Calculated properties

PBEsol gives orthorhombic ordered FeAs₀.₅Sb₀.₅ [Amm2, no. 38] ((001) in-plane biaxial strain of +1%) a volume of 15.1 Å³/atom.

PBEsol predicts that monoclinic HfTa₃Cr₂C₆ [C2, no. 5] (nonmagnetic calculation) has a volume of 10.4 Å³/atom.

Measurements on MgAg (Pm-3m) find a formation enthalpy of -36.9 kJ/mol (at 273 K, by solution calorimetry). LDA predicts that B2 MgAg has an energy of formation of -0.27 eV/atom.

PBE0@PBE predicts that orthorhombic ordered Ga₀.₅Al₀.₅N [Pmn2₁, no. 31] has a theoretical band gap of 4.69 eV.

PBE gives monoclinic ZrTi₅N₆ [C2/m, no. 12] (-1.2% uniaxial deformation along [100]) a lattice constant a of 15.65 Å, a lattice constant b of 3.064 Å, a lattice constant c of 5.293 Å, a density of 5.745 g/cm³, a mean distance to the nearest neighbour of 2.123 Å and a shortest distance from N to its first shell of neighbours of 2.101 Å.

LDA gives rhombohedral CdCTe₂ [R3m, no. 160] a density of states within about 0.2 eV of the Fermi level of 0.475 states/eV per atom and a mean Fermi velocity of 4.703 10⁵ m/s.

As measured, unstrained GeO2 (P3121) has a volume of 13.54 Å³/atom (298 K, diffraction). PBE gives quartz-type germanium(IV) oxide ((101̄0) in-plane biaxial strain of +1%) a volume of 14.6 Å³/atom.

PBEsol predicts that Cs2NaYCl6 [Fm-3m] has a mean electron mass of 1.35 m_e.

PBE predicts that GeHfN2 [R-3m] has a density of 8.943 g/cm³, a mean distance to the nearest neighbour of 2.289 Å, a lattice constant a of 3.253 Å, a lattice constant c of 16.97 Å and a mean distance from the Hf site to its 6 nearest neighbours of 2.220 Å.

r²SCAN predicts that monoclinic CaCo₃Ge₄O₁₂ [C2, no. 5] has a theoretical gap between filled and empty bands at the mesh's k-points, which can be wider than the band gap (0 if under 0.1 eV) of 1.10 eV.

PET-MAD-S 1.6 (machine-learned potential) gives tetragonal ordered Cu₂Sb₀.₅As₀.₅ [P4mm, no. 99] a bulk modulus of 105 GPa.

PBE+D3(BJ) predicts that MoW3S6Se2 [Cm] (+1.6% uniaxial strain along [001], other dimensions held) has a hole mass (harmonic mean over directions) of 0.689 m_e, an energy relative to the unstrained cell of 3.087 meV/atom and a uniaxial stress, positive in tension of 3.559 GPa.

MACE-MPA-0 (machine-learned potential) predicts that tetragonal Pb₂NbSnSe₆ [P4/mmm, no. 123] has an energy of formation of -0.22 eV/atom.

PBEsol gives tetragonal Co₂Pd [P4/mmm, no. 123] a net moment of 1.41 μB/atom.

PET-MAD-S 1.6 (machine-learned potential) predicts that trigonal Li₂CuN [P3m1, no. 156] has a shear modulus (Hill average) of 38.34 GPa, a Young's modulus (Hill average) of 97.31 GPa, an elastic constant C11 of 129.2 GPa, an elastic constant C12 of 28.66 GPa, an elastic constant C13 of 28.31 GPa and an elastic constant C33 of 219.8 GPa.

PBEsol predicts that rhombohedral ordered Cd₀.₅Zn₀.₅S [R3m, no. 160] (remark: without LO-TO splitting) has a top optical phonon of 324 cm-1.